| Formula | Symmetry | Case | Theory | Remark | Result | observed |
|---|---|---|---|---|---|---|
| ScTe | P63/mmc | +1.5% equibiaxial strain in (10-10), other strain components zero | HISS | doubtful: the k-mesh, or the interpolation on it, may be too coarse | mean density of states in a window of roughly ±0.2 eV centred on E_F 0.447 states/eV per atom | - |
| AsN2U2 | P-3m1 | - | HSE | - | theoretical E_g 0.00 eV | - |
| AuO6ScSr2 | Fm-3m | - | LAK | - | theoretical smallest direct gap 2.046 eV | - |
| AlO8RbSe2 | P-3m1 | - | HSE | doubtful: it includes the strain energy of another functional's geometry | formation energy -1.39 eV/atom | - |
| Mg2CoO3 | Immm | - | PBEsol+DMFT | not the ground state | largest screened d-shell local moment in the paramagnetic phase 2.870 μB; maximum equal-time d-shell moment 2.892 μB | - |
| CCr2Sn | R3m | - | r²SCAN | - | mean atomic volume 13.6 Å³ per atom | - |
| FeIrNb2 | P4/mmm | - | MN15-L | - | theoretical E_g 0.00 eV | - |
| LaN2Ru | P3121 | - | r²SCAN | - | mean atomic volume 15.1 Å³ per atom | - |
| NiO | R-3m | under uniaxial strain of -0.75% in the [1-100] direction | GGA-PBEsol | - | mean atomic volume 8.7 Å³ per atom | unstrained NiO (Fm-3m): volume 9.08 Å³/atom (diffraction) |
| CuNiSn8 | C222 | - | PET-OMat-S (machine-learned potential) | - | G_VRH 17.19 GPa; aggregate Young's modulus Y (VRH) 45.55 GPa; ν (Hill average) 0.325; aggregate compressional wave velocity V_P 3.000 km/s; shear sound speed (polycrystalline) 1.527 km/s; elastic Debye temperature θ_D 176.2 K | - |
| In2Se5 | Cc | - | r2SCANh | - | theoretical smallest direct gap 2.068 eV | - |
| AlCoCu | I4mm | under uniaxial strain of +1.5% in the [100] direction | PBEsol+DMFT | - | largest screened d-shell local moment in the paramagnetic phase 0.187 μB; maximum equal-time d-shell moment 1.371 μB; mass enhancement factor 1.373 | - |
| Se6Si5 | C2/m | - | MACE-MPA-0 (machine-learned potential) | - | formation energy -0.05 eV/atom | - |
| ordered MoS1.75Te0.25 | P3m1 | - | r2SCAN+D3(BJ) | - | elastic constant C44 16.86 GPa; ν (Hill average) 0.217 | - |
| hexagonal close-packed Ti | - | - | PET-OMat-S (machine-learned potential) | - | mean atomic volume 17.3 Å³ per atom | volume 17.64 Å³/atom (diffraction) |
| AsCuEu | P-62m | - | GGA-PBEsol | - | mean atomic volume 19.1 Å³ per atom | - |
| Cu4ZnGa3 | R-3m | - | HSE | - | theoretical E_g 0.00 eV | - |
| Al4Sb2SeSn | I-42m | keeping the Ga4SnSb2Se lattice | r²SCAN | - | average nearest-neighbor distance 2.598 Å; average distance from the Al site to its 4 nearest neighbors 2.627 Å | - |
| CaCu2GeS4 | I-42m | - | r²SCAN | - | theoretical smallest direct gap 1.700 eV | - |
| CrSn2 | P6222 | - | optB88-vdW | - | net magnetic moment μ 0.80 μ_B/atom | - |
| H6MgSr2 | P-3m1 | under uniaxial strain of +1% in the [11-20] direction | HSE | - | theoretical smallest direct gap 4.087 eV; strain energy 0.290 meV per atom; uniaxial stress (tension positive) 0.877 GPa | - |
| MgZnS2 | P-4m2 | -0.75% biaxial strain in the (001) plane | GGA-PBEsol | - | strain energy 0.566 meV per atom; avg. in-plane stress (+ = tension) -0.537 GPa | - |
| Cd2Pb2Se5Sn | Cm | keeping the Pb2Cd2ZnSe5 lattice | r²SCAN | - | theoretical smallest direct gap 1.080 eV | - |
| MgPbZn2Se2S2 | Cm | on the lattice of MgHgZn2Se2S2 | HISS+SOC | - | theoretical smallest direct gap 2.244 eV | - |